| Crystal | Space group | Case | measured | Functional | Remark | Result |
|---|---|---|---|---|---|---|
| Al3Ga2InN4P2 | No. 8 | - | - | PET-MAD-S 1.6 (machine-learned potential) | - | bulk modulus B 133 GPa |
| N5Nb2Ti3(001) slab | No. 71 | 7.6 Å thick layer | - | r2SCAN+rVV10 | - | vacuum work function 3.39 eV |
| Cd2SeTe(11-20) slab | No. 156 | 8.9 Å thick layer | - | GGA-PBEsol | - | surface formation energy 0.23 J/m² |
| CdZnO2 | P3m1 | N substituting for O (next to 4 Zn), 1 in 16 | - | SevenNet-0 (machine-learned potential) | - | substitution energy 4.28 eV |
| Cd2SSe | P3m1 | neutral Cd interstitial, 36-atom cell | - | GGA-PBEsol | - | maximum host-atom displacement 0.160 Å |
| Al3GaMgO12Zn5 | No. 8 | - | - | r2SCAN+D3(BJ)-ATM | doubtful: it includes the strain energy of another functional's geometry | mixing enthalpy with respect to Cm Zn6GaAl3O12 and Cm Mg6GaAl3O12 0.260 meV per atom |
| AlIn | No. 123 | - | - | GGA-PBE | - | bulk modulus B 47 GPa |
| C(111) slab | No. 227 | slab thickness 12.4 Å, H-passivated | - | LAK | - | conduction band minimum below the vacuum level 0.48 eV |
| HfNbSi8Ti4Zr2 | No. 25 | - | - | AM05 | doubtful: it includes the strain energy of another functional's geometry | heat of formation -0.59 eV/atom |
| Ru3Ga | P63/mmc | - | - | PET-OMAD-S (machine-learned potential) | - | volume per atom 13.5 A^3/atom |
| AlB2-type B2Ta(11-20) slab | No. 191 | 9.3 Å thick layer | - | GGA-PBEsol | - | D(E) averaged from about 0.2 eV below to about 0.2 eV above E_F 0.280 states/eV per atom |
| Bi2CaMg2(0001) slab | No. 164 | 15.2 Å thick layer | - | GGA-PBEsol | - | E_vac − E_VBM 3.80 eV |
| D019 Fe3Ga | P63/mmc | (0001) surface, 4.1 Å film | - | r2SCAN meta-GGA | doubtful: it includes the strain energy of another functional's geometry | surface formation energy 1.78 J/m² |
| Cd4TeSe3 | P-43m | - | - | PBEsol0 | - | calculated band gap 1.90 eV |
| 2H-Te2W | - | - | Te2W (1T' monolayer, Pmn21): band gap = 0.06 eV (monolayer, film, doped, ARPES) | PBE0@PBE | - | calculated band gap 1.80 eV |
| As2S6TiTl2(10-10) slab | No. 147 | 5.7 Å thick layer | - | GGA-PBE | - | E_vac − E_VBM 4.87 eV |